Relaxed structures from a DFT study of Pb on Sb's site in Sb2S3 (Pnma)

They can include metastable forms and reference structures, such as a clean host or a free molecule. Learned potentials proposed many of the starting structures, and made any amorphous part.

A periodic cell (PbS36Sb23, charge +1), relaxed in DD-RSH-CAM:
60
Lattice="0 0 -11.2231 0 -11.4668 0 -11.522 0 0" pbc="T T T"
Sb -3.867 -10.275 -11.209
Sb -9.447 -7.071 -10.562
Sb -5.783 -6.883 -10.506
Sb -2 -6.913 -10.401
S -9.615 -1.442 -10.153
S -5.79 -1.434 -10.156
S -1.937 -1.428 -10.158
S -9.595 -9.266 -9.528
S -5.718 -9.152 -9.539
S -1.947 -9.188 -9.502
Sb -7.692 -2.514 -8.877
Sb -3.857 -2.473 -8.871
Sb -0.03 -2.506 -8.904
S -7.648 -6.333 -8.78
S -3.948 -6.223 -8.828
S -0.726 -6.193 -8.121
Sb -3.875 -8.257 -7.386
S -0.008 -0.555 -7.319
S -7.695 -0.547 -7.339
S -3.853 -0.503 -7.335
Pb -11.367 -8.82 -7.147
Sb -7.604 -8.282 -7.109
S -9.598 -3.436 -6.589
S -5.755 -3.415 -6.598
S -1.93 -3.378 -6.585
S -1.792 -6.881 -6.471
S -5.684 -7.143 -5.985
S -9.413 -7.24 -5.871
Sb -9.592 -1.214 -5.569
Sb -5.791 -1.174 -5.615
Sb -1.949 -1.162 -5.571
Sb -7.694 -4.556 -4.857
Sb -11.51 -4.539 -4.852
Sb -3.844 -4.506 -4.864
S -7.633 -10.042 -4.586
S -3.796 -9.87 -4.585
S -11.504 -10.039 -4.471
S -7.685 -2.302 -3.868
S -0.005 -2.299 -3.866
S -3.847 -2.281 -3.848
Sb -9.565 -8.882 -3.401
Sb -5.726 -8.87 -3.413
Sb -1.884 -8.913 -3.095
S -9.601 -5.19 -3.123
S -5.751 -5.19 -3.128
S -1.908 -5.215 -3.137
S -1.934 -10.962 -1.777
S -9.553 -10.937 -1.802
S -5.779 -10.82 -1.783
Sb -1.895 -3.258 -1.57
Sb -9.596 -3.226 -1.555
Sb -5.749 -3.238 -1.58
S -11.509 -8.086 -1.061
S -3.776 -8.034 -1.021
S -7.77 -8.014 -0.945
S -11.501 -4.313 -0.293
S -7.675 -4.314 -0.308
S -3.821 -4.304 -0.315
Sb -7.705 -10.386 -0.087
Sb -11.481 -10.331 -0.093

A periodic cell (PbS36Sb23, charge -1), relaxed in DD-RSH-CAM:
60
Lattice="0 0 -11.2231 0 -11.4668 0 -11.522 0 0" pbc="T T T"
Sb -5.752 -6.945 -10.484
Sb -1.87 -6.898 -10.455
Sb -9.65 -6.889 -10.44
S -9.618 -1.438 -10.152
S -1.938 -1.447 -10.156
S -5.774 -1.454 -10.138
S -9.586 -9.17 -9.545
S -5.779 -9.191 -9.542
S -1.943 -9.169 -9.536
Sb -7.694 -2.535 -8.896
Sb -3.854 -2.54 -8.895
Sb -0.013 -2.536 -8.929
S -3.856 -6.28 -8.761
S -11.518 -6.235 -8.817
S -7.682 -6.268 -8.744
S -7.695 -0.558 -7.359
S -3.832 -0.561 -7.363
S -0.008 -0.572 -7.357
Pb -11.51 -8.522 -7.149
Sb -7.653 -8.189 -7.105
Sb -3.85 -8.205 -7.105
S -9.6 -3.443 -6.596
S -5.756 -3.425 -6.629
S -1.909 -3.447 -6.595
S -5.743 -7.114 -5.89
S -9.44 -7.147 -5.826
S -2.063 -7.141 -5.847
Sb -9.597 -1.194 -5.618
Sb -5.763 -1.197 -5.625
Sb -1.94 -1.194 -5.618
Sb -11.498 -4.559 -4.882
Sb -7.672 -4.562 -4.855
Sb -3.803 -4.56 -4.864
S -3.859 -10.057 -4.562
S -0.03 -10.079 -4.506
S -7.701 -10.047 -4.543
S -11.516 -2.317 -3.887
S -7.669 -2.29 -3.89
S -3.843 -2.294 -3.891
Sb -1.966 -8.957 -3.322
Sb -9.599 -8.944 -3.299
Sb -5.784 -8.99 -3.227
S -9.578 -5.152 -3.122
S -5.747 -5.183 -3.112
S -1.91 -5.158 -3.126
S -5.761 -10.992 -1.765
S -9.625 -10.941 -1.767
S -1.936 -10.938 -1.76
Sb -9.563 -3.162 -1.599
Sb -5.736 -3.205 -1.594
Sb -1.911 -3.168 -1.606
S -7.669 -8.085 -1.097
S -3.872 -8.069 -1.045
S -0.008 -8.024 -1.021
S -11.495 -4.228 -0.367
S -7.658 -4.257 -0.335
S -3.812 -4.264 -0.337
Sb -7.701 -10.28 -0.031
Sb -3.85 -10.283 -0.013
Sb -0.02 -10.267 -0.046
